| crystal | symmetry | system | expt. | method | result |
|---|---|---|---|---|---|
| gallium ferrite (FeGaO3) | No. 12 | - | FeGaO3 (orthorhombic, Pna21): density = 5.53 g/cm³ (single crystal, X-ray density, Ga(2-x)Fe(x)O3 with x near 1, X-ray diffraction); FeGaO3 (rhombohedral, R3c): band gap = 2.26 eV (film, nanostructure, UV-vis absorption) | DFT-HSE06 | calculated smallest valence-to-conduction band separation at the same k-point 3.76 eV; mass per unit volume 5.30 g cm⁻³; E_compound − E_competing phases 15 meV atom⁻¹ |
| Cu2CdZrO4 | No. 13 | - | - | DFT-r2SCAN | bulk modulus K 125 GPa |
| Ag15HgCd8Ge7BSe32 | No. 1 | - | - | HSEsol | mean atomic volume 25.4 Å³/atom |
| TbPdGa | No. 62 | (101) facet | - | RPBE | adsorption energy of atomic carbon at the GGA-RPBE level 2.22 eV; CH3 adsorption energy (RPBE) 0.65 eV; ΔE(*C) − ΔE(*CH3) (GGA-RPBE) 1.57 eV |
| RbGd2AlTa2O10 | P21/c | - | - | r2SCAN+rVV10 | mass per unit volume 7.52 g cm⁻³; E_compound − E_competing phases 22 meV atom⁻¹; E_coh 7.01 eV/atom |
| Al13O20 | No. 12 | temperature: 1600 | - | PET-OMat, by classical dynamics at 300 K | α_L(300 K) from MD with a universal MLIP 8.7 10⁻⁶/K |
| MnCr2N3 | P6322 | (11-22) surface | - | DFT-r2SCAN | E_surf 2.01 J/m2 |
| Cs2SiF6 | Fm-3m | - | - | DFT-HSE06 | calculated smallest valence-to-conduction band separation at the same k-point 9.56 eV |
| Sr3Pt2Sb2HI | No. 160 | - | - | r2SCAN+rVV10 | bulk modulus K 51 GPa |
| Yb2Si5N8 | No. 9 | - | - | DFT-HSE06 | calculated smallest valence-to-conduction band separation at the same k-point 2.16 eV; calculated energy gap including spin-orbit interaction 1.61 eV |
| As2Te2S | No. 166 | - | - | optB86b-vdW | magnetic moment 0.00 μB/atom |
| RaTiO3 | No. 57 | - | - | DFT-HSE06 | enthalpy of formation -3.08 eV/atom |
| HgCd5Te6 | No. 157 | - | - | r2SCAN+rVV10 | shear modulus G 13 GPa; tensile modulus 36 GPa |
| VMnSn2Sb2 | No. 22 | (010) facet | - | the study of adsorption in HSE06+D4 (starting from r2SCAN+rVV10's structures) | adsorption energy ΔE_H calculated with HSE06+D4 -0.08 eV |
| K2Zn13S14 | No. 115 | - | - | DFT-r2SCAN | bulk modulus K 63 GPa |
| Ta2C3 | No. 166 | - | - | DFT-r2SCAN | shear modulus G 122 GPa; tensile modulus 320 GPa |
| Ni10Zn8GeAs2 | P-3m1 | - | - | DFT-r2SCAN | mass per unit volume 8.16 g cm⁻³; E_compound − E_competing phases 48 meV atom⁻¹; E_coh 3.45 eV/atom; D(E_F) 0.49 per eV per atom |
| LaIr2InN | No. 63 | (170) facet | - | DFT-r2SCAN | E_surf 1.19 J/m2 |
| Hf2Al | No. 194 | (10-12) facet | - | DFT-r2SCAN | WF 3.95 eV |
| V8O15 | No. 12 | - | - | DFT-r2SCAN | magnetic moment 0.43 μB/atom |
| TlInCl2 | No. 99 | - | - | r2SCAN+rVV10 | mass per unit volume 5.83 g cm⁻³; E_compound − E_competing phases 39 meV atom⁻¹; E_coh 3.00 eV/atom |
| TaWB2 | No. 12 | - | - | DFT-PBEsol | enthalpy of formation -0.65 eV/atom |
| sodium triborate (NaB3O5) | No. 33 | - | - | DFT-HSE06 | calculated smallest valence-to-conduction band separation at the same k-point 8.10 eV |
| V17S32 | R3m | - | - | DFT-HSE06 | calculated bandgap energy 0.97 eV |